{"formula": "AlZn3GaSe6", "sg": "R3m", "case": "on the lattice of ScZn3GaSe6", "xc": "DFT-LDA", "theoretical band gap [eV]": 0.00}
{"formula": "Mo2SrBaO8", "sg": "Pm", "xc": "N12", "theoretical band gap [eV]": 4.01, "measured": "Mo2SrBaO8 (alloy, I41/a): band gap 4.71 eV (nanostructure, UV-visible absorption)"}
{"formula": "Ga4Ti2Lu", "sg": "I4/mmm", "xc": "PBEsol+DMFT", "theoretical band gap [eV]": 0.00}
{"formula": "CuNiRu", "sg": "P4mm", "xc": "BEEF-vdW", "theoretical band gap [eV]": 0.00}